Simulation summary

1. GaSiHS (Pnma, orthorhombic): r2SCAN meta-GGA formation energy -0.4 eV/atom
2. AgCO2 (P21/c, monoclinic): r2SCAN meta-GGA density 5.18 g/cm³, energy above competing phases 184 meV/atom, cohesive energy 4.86 eV/atom
3. CuLiF6 (R-3, rhombohedral): r2SCAN+rVV10 density 3.66 g/cm³, energy above competing phases 106 meV/atom, cohesive energy 2.97 eV/atom
4. RaSiO3 (C2/c): r2SCAN meta-GGA net magnetic moment 0.0 μB/atom
5. Al2La (P6/mmm, hexagonal): r2SCAN meta-GGA spin polarisation of the current, negative for the minority spin 0.00 %, lowest plasma frequency of any direction 2.98 eV, highest plasma frequency of any direction 4.10 eV, resistivity times mean free path 18.6 10⁻¹⁶ Ω m², resistivity times mean free path, along the best axis 16.2 10⁻¹⁶ Ω m², resistivity times mean free path, along the worst axis 26.1 10⁻¹⁶ Ω m²
6. Ni4SrO8 (R-3m, rhombohedral): r2SCAN+U mean surface energy of the equilibrium shape 0.94 J/m², flatness of the equilibrium shape 1.29, elongation of the equilibrium shape 1, formation energy of a 5 nm particle -1.157 eV per atom
7. La23TcO47F (Pm, monoclinic): r2SCAN meta-GGA volume 15 Å³/atom
8. Ge3Te2O12 (R-3, rhombohedral): HSE06 hybrid DFT calculated least direct gap 1.83 eV, calculated band gap with spin-orbit coupling 1.78 eV, density 6.36 g/cm³, energy above competing phases 169 meV/atom
9. Cu4ScP2 (P42/mnm, tetragonal): DFT-LDA formation energy -0.6 eV/atom
10. pyrite-type IrTe2(100) surface, slab: large: RPBE adsorption energy of NH3 by RPBE -0.21 eV
11. Fe4ZnGa (C2/m): r2SCAN meta-GGA largest atomic moment 2.58 μB, magnetisation 1.54 T, size of the spin polarisation at Fermi level 9 %, lead of parallel spins over the best other order 106 meV per magnetic atom
12. Ti2HSe (P4/nmm, tetragonal): r2SCAN+rVV10 volume 14 Å³/atom
13. CdS (P63/mmc): r2SCAN+rVV10 density 5.03 g/cm³, cohesive energy 2.92 eV/atom; vs experimental value: CdS (P63mc): cohesive energy 538 kJ/mol (heats of formation); CdS (hexagonal, P63mc): density 4.82 g/cm³ (298 K)
14. BaSi (Cmcm, orthorhombic): r2SCAN+rVV10 volume 31 Å³/atom; vs experimental value: volume 30.97 Å³/atom (diffraction)
15. La2SiON2Cl2(101) surface (I-4, tetragonal): r2SCAN meta-GGA surface energy 0.7 J/m2
16. Cd3TeSeS (P3m1, trigonal): r2SCAN+rVV10 shear modulus 14 GPa, Young's modulus 40 GPa
17. SnHgCu2Se2S2 (C2, monoclinic), point defect V_Se^0: r2SCAN meta-GGA change of the net moment by a vacancy 0.00 μB
18. NiGaF7 (P21/c): r2SCAN+rVV10 bulk modulus 39 GPa
19. ordered KTa0.5Nb0.5O3 (P4mm, tetragonal): the study of doping limits (r2SCAN, against HSE06's band edges) n-type doping limit below the conduction-band bottom -1.44 eV
20. BeVTi47Ge47 (Pm, monoclinic): r2SCAN meta-GGA (remark: the magnetic order is undecided) largest atomic moment 0.28 μB
21. Co6Cu3LiO12 (P-31m, trigonal): r2SCAN meta-GGA volume 10 Å³/atom
22. ordered NaIn0.5Ga0.5Se2 (P2/m, monoclinic): HSE06 hybrid DFT net magnetic moment 0.0 μB/atom
23. As4P7 (C2/c): the study of doping limits (r2SCAN+rVV10, against HSE06's band edges) n-type doping limit below the conduction-band bottom 0.42 eV
24. WMg3N4 (I-42m, tetragonal): G0W0 with the Bethe-Salpeter equation (from r2SCAN) energy of the lowest direct exciton by G0W0 and the Bethe-Salpeter equation 4.42 eV, calculated binding energy of the exciton that the optical gap counts 0.48 eV
25. Zr5Te6 (P-3m1, trigonal): r2SCAN+rVV10 shear modulus 47 GPa, Young's modulus 118 GPa
26. SnPbTe2 (P21/m, monoclinic): r2SCAN+rVV10 mean surface energy of the equilibrium shape 0.33 J/m², share of the equilibrium shape on its main form of face 29 %, flatness of the equilibrium shape 1.43, elongation of the equilibrium shape 1.03, sphericity of the equilibrium shape 0.91, formation energy of a 5 nm particle -0.261 eV per atom
27. Y2I2Cl (C2/m): HSE06 hybrid DFT calculated least direct gap 1.06 eV, calculated band gap with spin-orbit coupling 0.92 eV
28. ZrHf2ThN4 (R-3m, rhombohedral): r2SCAN meta-GGA bulk modulus 237 GPa
29. ZnIr2Zr(001) surface (Cmcm, orthorhombic): RPA, on RPBE's structures adsorption energy of CO in the RPA -1.79 eV
30. SnAs2 (Pa-3, cubic): r2SCAN+rVV10 volume 24 Å³/atom
31. TlHo3(AsO4)4 (P-4m2): HSE06 hybrid DFT (remark: 4f levels left out) calculated band gap with spin-orbit coupling 3.89 eV
32. SrNd2O4 (Pnma): r2SCAN meta-GGA formation energy -3.4 eV/atom